PBEsol+DMFT at 600 K with a fixed double counting, paramagnetic gives Ga2CoFe5 (Pbam) a paramagnetic DMFT band gap of 0.0 eV, a highest DMFT-calculated instantaneous local moment along the quantization axis of 2.38 Bohr magnetons and a largest dynamically screened local magnetic moment along a single axis in the paramagnetic phase (DMFT) of 1.90 Bohr magnetons.
r²SCAN+DMFT at 600 K with a fixed double counting, paramagnetic gives trigonal dititanium carbide (R-3m) (double counting: fixed, bands: r2scan, kelvin: 600) a paramagnetic DMFT band gap of 0.0 eV, a ratio of the DMFT effective mass to the band mass of 1.14, a largest dynamically screened local magnetic moment along a single axis in the paramagnetic phase (DMFT) of 0.10 Bohr magnetons and a highest DMFT-calculated instantaneous local moment along the quantization axis of 1.55 Bohr magnetons.
r²SCAN+DMFT at 600 K with a fixed double counting, paramagnetic gives AlCo2Sc (Fm-3m) (double counting: fixed, bands: r2scan, kelvin: 600) a paramagnetic DMFT band gap of 0.0 eV, a ratio of the DMFT effective mass to the band mass of 1.20, a DMFT electronic specific heat coefficient per formula unit of 1.2 mJ/(mol K²), a largest dynamically screened local magnetic moment along a single axis in the paramagnetic phase (DMFT) of 0.04 Bohr magnetons and a highest DMFT-calculated instantaneous local moment along the quantization axis of 1.34 Bohr magnetons.
PBEsol+DMFT at 600 K with a fixed double counting, paramagnetic gives PrMn2Si2 (I4/mmm) (remark: 4f levels left out; 4f moments left out) a paramagnetic DMFT band gap of 0.0 eV, a highest DMFT-calculated instantaneous local moment along the quantization axis of 3.25 Bohr magnetons and a largest dynamically screened local magnetic moment along a single axis in the paramagnetic phase (DMFT) of 2.93 Bohr magnetons.
r²SCAN+DMFT at 600 K with a fixed double counting, paramagnetic gives CrZrAs (P-62m) a paramagnetic DMFT band gap of 0.0 eV and a long-time μ_loc (DMFT) of 1.51 Bohr magnetons.
r²SCAN+DMFT at 600 K with a fixed double counting, paramagnetic gives OsV2C (P6_3/mmc) a paramagnetic DMFT band gap of 0.0 eV, a ratio of the DMFT effective mass to the band mass of 1.12, a DMFT electronic specific heat coefficient per formula unit of 5.9 mJ/(mol K²), a highest DMFT-calculated instantaneous local moment along the quantization axis of 1.72 Bohr magnetons and a largest dynamically screened local magnetic moment along a single axis in the paramagnetic phase (DMFT) of 0.07 Bohr magnetons.
r²SCAN+DMFT at 600 K, paramagnetic predicts that Ti3ScN4 (R-3m) (double counting: following, bands: r2scan, kelvin: 600) has a paramagnetic DMFT band gap of 0.0 eV, a ratio of the DMFT effective mass to the band mass of 1.17, a DMFT electronic specific heat coefficient per formula unit of 8.4 mJ/(mol K²), a long-time μ_loc (DMFT) of 0.09 Bohr magnetons and an equal-time local moment from DMFT of 1.417 Bohr magnetons.
r²SCAN+DMFT at 600 K with U = 3 eV and a fixed double counting, paramagnetic predicts that L21 GaMnCo2 (u: 3.0, double counting: fixed, bands: r2scan, kelvin: 600) has a paramagnetic DMFT band gap of 0.0 eV. In experiments on GaMnCo2 (Fm-3m), the band gap is 0 eV (a metal, no gap).
r²SCAN+DMFT at 600 K, paramagnetic gives zircon-type CrLuO4 (double counting: following, kelvin: 600) a paramagnetic DMFT band gap of 0.0 eV and a highest DMFT-calculated instantaneous local moment along the quantization axis of 1.77 Bohr magnetons.
r²SCAN+DMFT at 600 K with a fixed double counting, paramagnetic gives Al3Co4Fe (P4/mmm) a paramagnetic DMFT band gap of 0.0 eV, a highest DMFT-calculated instantaneous local moment along the quantization axis of 2.74 Bohr magnetons and a largest dynamically screened local magnetic moment along a single axis in the paramagnetic phase (DMFT) of 2.50 Bohr magnetons.
PBEsol+DMFT at 600 K with a fixed double counting, paramagnetic predicts that Al5Ni3Hf2 (Cmc2_1) has a paramagnetic DMFT band gap of 0.0 eV, a ratio of the DMFT effective mass to the band mass of 1.06, a DMFT electronic specific heat coefficient per formula unit of 9.1 mJ/(mol K²), a highest DMFT-calculated instantaneous local moment along the quantization axis of 1.01 Bohr magnetons and a largest dynamically screened local magnetic moment along a single axis in the paramagnetic phase (DMFT) of 0.03 Bohr magnetons.
r²SCAN+DMFT at 600 K with J = 0.45 eV and a fixed double counting, paramagnetic gives Fe13Ge3 (Pm-3m) (j: 0.45, double counting: fixed, bands: r2scan, kelvin: 600) a paramagnetic DMFT band gap of 0.0 eV, a largest dynamically screened local magnetic moment along a single axis in the paramagnetic phase (DMFT) of 1.95 Bohr magnetons and a highest DMFT-calculated instantaneous local moment along the quantization axis of 2.32 Bohr magnetons.